crystal  symmetry  method  remark  highest optical phonon frequency at Γ [cm^-1]  expt.
KNb3O8 (potassium niobium oxide)  Cmcm  PBE+D3  without LO-TO splitting  971  -
rock-salt EuTe  Fm-3m  PBE+D3  without LO-TO splitting  122  EuTe (Fm-3m): highest zone-centre phonon 110 cm⁻¹ (at 5 K, by far-infrared transmission, on a film)
ZnSe (zinc selenide)  -  BEEF-vdW  without LO-TO splitting  188  highest zone-centre phonon 205 cm⁻¹ (zinc blende, powder, 300 K, Raman scattering)
rock-salt RbCl  -  optB86b-vdW  without LO-TO splitting  123  RbCl (Fm-3m): highest zone-centre phonon 118 cm⁻¹ (film, far-infrared transmission)
AlV2C MAX phase  P6_3/mmc  B3LYP  without LO-TO splitting  674  -
magnetoplumbite-type Fe12BaO19  -  PBEsol  without LO-TO splitting  681  Fe12BaO19 (M-type hexaferrite (magnetoplumbite), P63/mmc): highest zone-centre phonon 720 cm⁻¹ (film, Raman scattering)
perovskite CoRbF3  -  PBE  without LO-TO splitting  326  highest zone-centre phonon 372.6 cm⁻¹ (infrared reflectivity fit)
BaMnO3 (barium manganese oxide)  P6_3mc  PBE+U  without LO-TO splitting  623  highest zone-centre phonon 660 cm⁻¹ (single crystal, 295 K, Raman)
wurtzite BeO  P63mc  HSE06+D3  without LO-TO splitting  914  highest zone-centre phonon 1097 cm⁻¹ (bromellite, Raman)
orthorhombic Sb2Se3  Pnma  HSE06  without LO-TO splitting  243  highest zone-centre phonon 213 cm⁻¹ (at 300 K, by Raman spectroscopy, on a single crystal)
YbTe  Fm-3m  vdW-DF3-opt2  without LO-TO splitting  121  zone-centre TO phonon 98 cm⁻¹ (IR)
alpha-MoO3  Pnma  optB86b-vdW  without LO-TO splitting  1019  highest zone-centre phonon 996 cm⁻¹ (orthorhombic alpha, 300 K, micro-Raman)
K3SbS4  Cmc21  r2SCAN+rVV10  without LO-TO splitting  377  highest zone-centre phonon 390 cm⁻¹ (powder, Raman)
chalcopyrite GaAgTe2  -  PBEsol, harmonic, on the crystal relaxed again in that  without LO-TO splitting  200  -
InN (indium nitride)  -  r2SCAN+D4  without LO-TO splitting  579  InN (F-43m): highest zone-centre phonon 457 cm⁻¹ (film, Raman scattering)
Cr2O3 (chromium oxide)  R-3c  r2SCAN+D4  without LO-TO splitting  680  -